DFT results

At the r2SCAN level, Ge replacing Si (site 1 of 4) in trigonal TaSi4C5 (#156) (1-in-16 replacement) shows a length of lattice vector a of 3.133 Å, a unit-cell parameter c of 13.16 Å, a ⟨d⟩ from the doped site to its 4 NNs of 1.967 Å and a ΔV/V (per-atom volumes) of 0.723 %.
According to PET-MAD-S 1.6 (machine-learned potential), rhombohedral ordered Al2As0.75P0.25Bi (#160) has a GH of 29.63 GPa, a polycrystalline Young's modulus (Hill) of 75.20 GPa, a stiffness matrix element C11 of 93.82 GPa, a stiffness matrix element C12 of 32.97 GPa, a stiffness matrix element C13 of 30.11 GPa and a stiffness matrix element C33 of 115.8 GPa.
According to HSE06, the (001) surface of YbH2 (Pnma) (9.8 Å film) (remark: 4f levels left out) has an electron affinity χ of 1.26 eV.
According to PBE, α-bismuth has a length of lattice vector a of 4.579 Å, a unit-cell parameter c of 12.13 Å, a volumetric mass density of 9.451 g/cm³, an avg. NN distance rNN of 3.106 Å and a minimum nearest-neighbour distance of 3.106 Å. As measured, Bi (R-3m) has a = 4.535, c = 11.814 Å (A7, hexagonal axes) and a density of 9.8 g/cm³ (rhombohedral, 298 K).
According to vdW-DF-C09, a freestanding sheet of rhombohedral carbon (#166) (4 monolayers) has a work function φ of 4.60 eV. Experimentally, C (P63/mmc) has a work function of 4.8 eV (film, 7 layers, Kelvin probe force microscopy in ultra-high vacuum).
According to PBE, CaTlScN2 (R3m) (remark: doubtful: it includes the strain energy of another functional's geometry) has a ΔHf of -0.77 eV per atom.
At the PET-OMAD-S (machine-learned potential) level, a neutral P vacancy in In4P3N (P-43m) (32-atom cell, from the pure elements) shows a formation enthalpy of 1.67 eV.
At the PW91 level, O substituting for F in VF2 (P42/mnm) (under +0.5% of biaxial strain in the (001) plane, 1 in 16) (remark: doubtful: it includes the strain energy of another functional's geometry) shows a substitutional energy of -0.31 eV.